Simulation summary

formula & symmetry & system & measured & method & result \\
\hline
orthorhombic barium disilicide & - & - & volume = 29.03 Å³/atom (diffraction) & r²SCAN & V/N 29 Å3/atom \\
Nb4N5 & I4/m, No. 87 & +1.5% strain applied along the [100] axis & - & MACE-MPA-0 (machine-learned potential) & E_strain 1.920 meV/atom; uniaxial normal stress (compression negative) 3.534 GPa \\
CdZn4S3Te2 & R3m & - & - & PBEsol+U & direction-averaged hole mass mh (harmonic mean) 0.239 m₀ \\
Cu2NiSiS3Te & Cm, No. 8 & - & - & r²SCAN & density of electronic states g(E) within roughly 0.2 eV on either side of the Fermi level 0.310 states/eV per atom; spin polarization ratio near the Fermi energy -74.64 %; largest single-site spin moment (m_max) 1.207 Bohr magnetons \\